Simulation summary

Compound	Space group	experiment	Method	Result
HfGeO4	I-4m2	-	SevenNet-l3i5 (machine-learned potential)	shear modulus (Hill average) 55.36 GPa; Young's modulus (Hill average) 149.6 GPa; elastic constant C11 283.7 GPa; elastic constant C12 86.64 GPa; elastic constant C13 130.3 GPa; elastic constant C33 240.8 GPa
AlSi2NbO8	I-4m2	-	MACE-MPA-0+D3(BJ) (machine-learned potential)	shear modulus (Hill average) 33.08 GPa; Young's modulus (Hill average) 94.94 GPa; elastic constant C11 308.1 GPa; elastic constant C12 243.8 GPa; elastic constant C13 166.3 GPa; elastic constant C33 415.8 GPa
CoRu2Si6	P-3m1	-	PET-OMat-S (machine-learned potential)	shear modulus (Hill average) 38.61 GPa; Young's modulus (Hill average) 107.4 GPa; elastic constant C11 197.9 GPa; elastic constant C12 127.0 GPa; elastic constant C13 152.5 GPa; elastic constant C33 224.9 GPa
FeCo$_{2}$Ni	Cmmm	-	MACE-MPA-0 (machine-learned potential)	shear modulus (Hill average) 68.15 GPa; Young's modulus (Hill average) 180.4 GPa; Poisson's ratio (Hill average) 0.323; longitudinal speed of sound in a polycrystal 5.505 km/s; transverse speed of sound in a polycrystal 2.812 km/s; elastic Debye temperature 419.3 K
diamond-cubic Ge	Fd-3m	shear modulus 54.5 GPa (isotropic aggregate from single-crystal data), Young's modulus 141 GPa (orientation average), C11 124 GPa (diamond, 298 K, ultrasound), C12 48.3 GPa (single crystal, 298 K), C44 68 GPa (diamond, 300 K)	DFT (PBE)	shear modulus (Hill average) 43.81 GPa; Young's modulus (Hill average) 105.9 GPa; elastic constant C11 104.6 GPa; elastic constant C12 38.67 GPa; elastic constant C44 53.03 GPa
CoPt$_{3}$AgCd$_{3}$	P4mm	-	PET-OMat-S (machine-learned potential)	shear modulus (Hill average) 37.65 GPa; Young's modulus (Hill average) 101.6 GPa; elastic constant C11 147.6 GPa; elastic constant C12 90.34 GPa; elastic constant C13 96.17 GPa; elastic constant C33 149.6 GPa
K$_{4}$HI$_{3}$	P4/mmm	-	PBE+D3	shear modulus (Hill average) 5.85 GPa; Young's modulus (Hill average) 15.05 GPa; elastic constant C11 18.33 GPa; elastic constant C12 10.94 GPa; elastic constant C13 3.88 GPa
NbN	Fm$\bar{3}$m	shear modulus 165 GPa (Voigt average of elastic constants measured by neutron scattering), Young's modulus 400 GPa (sound velocity)	PET-MAD-S 1.6 (machine-learned potential)	shear modulus (Hill average) 74.43 GPa; Young's modulus (Hill average) 203.2 GPa; energy relative to the I41md structure 206.8 meV/atom
KLaSn$_{2}$O$_{6}$	P4/mmm	-	MACE-MPA-0+D3(BJ) (machine-learned potential)	shear modulus (Hill average) 85.72 GPa; Young's modulus (Hill average) 217.8 GPa; elastic constant C11 289.4 GPa; elastic constant C12 77.63 GPa; elastic constant C13 98.18 GPa; elastic constant C33 299.5 GPa
Ca3PbF8	Pm-3m	-	SevenNet-0 (machine-learned potential)	shear modulus (Hill average) 30.29 GPa; Young's modulus (Hill average) 79.99 GPa; elastic constant C11 132.1 GPa; elastic constant C12 45.19 GPa; elastic constant C44 23.72 GPa; Poisson's ratio (Hill average) 0.320
TlAu$_{7}$O$_{4}$	C2/m	-	SevenNet-l3i5 (machine-learned potential)	shear modulus (Hill average) 7.34 GPa; Young's modulus (Hill average) 21.11 GPa; Poisson's ratio (Hill average) 0.438; longitudinal speed of sound in a polycrystal 2.360 km/s; transverse speed of sound in a polycrystal 0.783 km/s; elastic Debye temperature 99.33 K
Sr$_{6}$N$_{2}$BiP	Fm$\bar{3}$m	-	r2SCAN meta-GGA	shear modulus (Hill average) 41.82 GPa; Young's modulus (Hill average) 98.33 GPa; elastic constant C11 113.9 GPa; elastic constant C12 18.88 GPa; elastic constant C44 38.41 GPa